Simulation summary

2H-copper indium oxide (P63/mmc, hexagonal), ε_biax = -3.6% in the (0001) plane
functional: r2SCAN+rVV10
remark: without LO-TO splitting
highest Γ-point phonon frequency: 743 1/cm
experiment: unstrained CuInO2 (3-layer polytype, R-3m): highest zone-centre phonon = 678 cm⁻¹ (powder, Raman)

ZrPtS4 (P2/m, monoclinic)
functional: MACE-MPA-0+D3(BJ) (machine-learned potential)
remark: without LO-TO splitting
highest Γ-point phonon frequency: 328 1/cm

ordered RuGe0.5Si0.5 (P4/mmm, tetragonal)
functional: DFT-PBE
remark: without LO-TO splitting
highest Γ-point phonon frequency: 268 1/cm

ordered In0.75Ga0.25Se0.75S0.25 (P3m1, trigonal)
functional: r2SCAN+rVV10
remark: without LO-TO splitting
highest Γ-point phonon frequency: 284 1/cm

aluminum nitride, under uniaxial strain of +0.5% in the [1-100] direction
functional: DFT-PBEsol
remark: without LO-TO splitting
highest Γ-point phonon frequency: 714 1/cm
experiment: AlN (F-43m): highest zone-centre phonon = 646 cm⁻¹ (film, infrared spectroscopic ellipsometry)

ordered Hf0.5Ti0.5SnS4 (C2/m, monoclinic)
functional: MACE-MPA-0+D3(BJ) (machine-learned potential)
remark: without LO-TO splitting
highest Γ-point phonon frequency: 339 1/cm

ordered Sc0.8In0.2N (Immm, orthorhombic)
functional: DFT-PBEsol
remark: without LO-TO splitting
highest Γ-point phonon frequency: 622 1/cm

1T-platinum diselenide (P-3m1, trigonal)
functional: DFT (LDA)
remark: without LO-TO splitting
highest Γ-point phonon frequency: 220 1/cm

CoCl2, sheet, -0.75% uniaxial strain along a shortest lattice vector
functional: PW91
remark: without LO-TO splitting
highest Γ-point phonon frequency: 254 1/cm

ordered Ge0.625Si0.375 (P3m1, trigonal), ε = -2.4% along [11-20], all other strain components zero
functional: GFN1-xTB (tight binding)
remark: without LO-TO splitting
highest Γ-point phonon frequency: 454 1/cm

L12 LuAl3 (Pm-3m)
functional: DFT-PBEsol
remark: without LO-TO splitting
highest Γ-point phonon frequency: 287 1/cm

Ge2Si (I-4m2, tetragonal), ε_biax = +2% in the (001) plane
functional: Tersoff (force field)
remark: without LO-TO splitting
highest Γ-point phonon frequency: 434 1/cm

fluorite-type SrCl2 (Fm-3m), +0.75% shear strain between [110] and [001]
functional: DFT-PBE
remark: without LO-TO splitting
highest Γ-point phonon frequency: 172 1/cm

Mn6SnGe (P4/mmm)
functional: SevenNet-l3i5 (machine-learned potential)
remark: not the ground state; without LO-TO splitting
highest Γ-point phonon frequency: 269 1/cm

aluminium tantalate (P-4m2, tetragonal)
functional: DFT (LDA)
remark: without LO-TO splitting
highest Γ-point phonon frequency: 788 1/cm

strontium germanate (R32, rhombohedral)
functional: DFT-PBE
remark: without LO-TO splitting
highest Γ-point phonon frequency: 724 1/cm